With r2SCAN+U, we obtain for triclinic CoSeO4·5H2O (#2) a theoretical bandgap of 3.5 eV.
With HSE06, we obtain for cubic K2SiH6 (Fm-3m) a theoretical bandgap of 3.1 eV.
With HSE06, we obtain for Tl2Sr2O5 (Cmc21) a theoretical bandgap of 2.2 eV.
Calculations on Na4B2O5 (C2/c) with r2SCAN yield a theoretical bandgap of 4.5 eV.
With r2SCAN, we obtain for triclinic Fe2N (#2) a theoretical bandgap of 0.0 eV.
Calculations on Na2Sn2S3 (C2/m) with HSE06 yield a theoretical bandgap of 1.7 eV.
Calculations on monoclinic Mn3Ga2O8 (#12) with HSE06 yield a theoretical bandgap of 2.2 eV.
Calculations on tetragonal AgCuHgSiS4 (#82) with HSE06 yield a theoretical bandgap of 1.5 eV.
With HSE06, we obtain for anti-K2NiF4-type Sr4P2O a theoretical bandgap of 1.9 eV.
Calculations on monoclinic Ba6Y2Ga4O15 (#13) with DD-r2SCANH with spin-orbit coupling yield a theoretical bandgap of 6.6 eV.
With HSE06, we obtain for cubic KF (#225) a theoretical bandgap of 8.3 eV. In experiments on KF (Fm-3m), the band gap is 11.0 eV (NaCl structure, approximate value).
With r2SCAN+rVV10, we obtain for orthorhombic LaO(O2) (#63) a theoretical bandgap of 0.8 eV.
With G0W0 with spin-orbit coupling, we obtain for LiBi4Nb3O14 (C2/c) a theoretical bandgap of 4.1 eV. Experiment gives LiBi4Nb3O14 (C2/c) a band gap of 3.0 eV (UV-visible spectra).
Calculations on monoclinic Li3P11 (#8) with HSE06 yield a theoretical bandgap of 1.8 eV.
With G0W0 with spin-orbit coupling, we obtain for cubic Sr6HfO8 (#225) a theoretical bandgap of 5.8 eV.
With r2SCAN0, we obtain for antifluorite Mg2Si a theoretical bandgap of 1.3 eV. In experiments on Mg2Si (Fm-3m), the band gap is 0.77 eV (cubic).
Calculations on wurtzite MgSe (#186) with HSE06 yield a theoretical bandgap of 3.6 eV. When MgSe (zincblende, F-43m) is measured, the band gap is 4.0 eV.
With HSE06, we obtain for orthorhombic Ca2(O2)F2 (#64) a theoretical bandgap of 5.4 eV.
With HSE06, we obtain for monoclinic Ba2Cu2O3 (#12) a theoretical bandgap of 3.5 eV.
Calculations on K3TeCl (P21/m) with QSGW yield a theoretical bandgap of 4.2 eV.
With r2SCAN, we obtain for tetragonal SmTiGe (#139) (remark: 4f levels left out) a theoretical bandgap of 0.0 eV.
Calculations on Cu2BeI4 (I-42m) with r2SCAN+rVV10 yield a theoretical bandgap of 2.8 eV.
With HSE06, we obtain for Al2SnO4 (Ama2) a theoretical bandgap of 4.7 eV.
With DD-RSH-CAM with spin-orbit coupling, we obtain for Sr4SeS3 (C2/m) a theoretical bandgap of 4.0 eV.